Benchmark for Tl2CdSiTe4 (I-42m)

Density
- measured: 7.075 g/cm³ (tetragonal, X-ray density)
- calculated, HSEsol: 7.17 g/cm³
- calculated, r²SCAN: 6.72 g/cm³
- calculated, r2SCAN+rVV10: 6.99 g/cm³
- calculated, HSE: 6.723 g/cm³
- calculated, GGA-PBEsol: 7.26 g/cm³

Lattice constant c
- measured: 7.029 Å (powder, X-ray diffraction)
- calculated, HSE: 7.123 Å

Lattice constant a
- measured: 8.412 Å (tetragonal)
- calculated, HSE: 8.573 Å